HfTiO4 (hafnium titanate) (Pmmm) was studied in HSE06, where its computed Eg equals 3.26 eV. When HfTiO4 (orthorhombic, Pbcn) is measured, the optical gap is 3.42 eV (film, annealed, indirect allowed transition, XPS Hf:Ti 0.38:0.62, optical absorption).
The (110) facet of LuNaSSe (I4_1md) (11.9 Å film) was studied in r2SCAN, where its computed Eg equals 2.53 eV.
A nanosheet of TiS3 (titanium trisulfide) was studied in LDA, where its computed Eg equals 0.17 eV.
WMoSe4 (C2/m) was studied in PBEsol, where its computed Eg equals 0.77 eV. Experimentally, Mo0.5W0.5Se2 (monolayer, P63/mmc) has an optical gap of 1.65 eV (monolayer, 12 K, photoluminescence).